Simulation summary

At the DFT (PBE) level, the (100) surface of MnFePdNi in Ama2 (8.6 Å film) shows an E_surf of 1.53 J m⁻².
According to PBE+D3(BJ), Mo3ReS8 in Pm, monoclinic has an avg. interlayer spacing of 5.995 Å.
According to DFT (PBEsol), Te_Sb in rhombohedral elemental antimony (1/32 substitution) has a substitution energy of 0.20 eV.
At the DFT (PBE) level, Sn substituting for Ge in a sheet of GeGaSbTe4 (1 in 4) shows a near-Fermi-level density of states (DOS, window half-width ≈ 0.4 eV) of 0.413 states/eV per atom.
According to vdW-DF-cx, Na3LiH4 in Pm-3m, cubic has a theoretical bandgap energy of 3.56 eV.
At the PBE+D3(BJ) level, InGaSe2 in C2/m, monoclinic (remark: without LO-TO splitting) shows a highest-frequency Γ mode without LO–TO splitting of 253 1/cm.
According to DFT (PBEsol), Si3Ge in P-4m2, tetragonal has a highest phonon frequency at q = 0 for the cell used in the calculation of 485.7 1/cm.
According to DFT (PBEsol), B1 lead sulphide has a volume per atom of 25.7 A^3/atom. In the lab, it shows a volume of 25.91 Å³/atom (150 K, diffraction).
At the HSE06@PBE level, a (11-20) slab of wurtzite boron monophosphide in P6_3mc, hexagonal (14.4 Å slab) shows an ionisation energy of 5.58 eV.
At the DFT (PBEsol) level, a (11-20) slab of CdMnTe2 in P3m1, trigonal (4.5 Å slab) (remark: not the ground state) shows a largest on-site spin moment of 4.272 μB.
At the GFN1-xTB (tight binding) level, Ta substituting for Nb in NbWS4 in P-6m2 (1 in 4) shows a near-Fermi-level density of states (DOS, window half-width ≈ 0.4 eV) of 0.469 states/eV per atom.
According to DFT (r2SCAN), Sb substituting for Ge (site 2 of 3) in Ti4Ge3Si5 in C2 (1 in 9) has an a of 4.903 Å, a b-axis length of 8.427 Å, a cell parameter along the c axis of 8.640 Å, a mean dopant-site bond length (CN = 10) of 2.786 Å and a relative change in mean atomic volume of 1.464 %.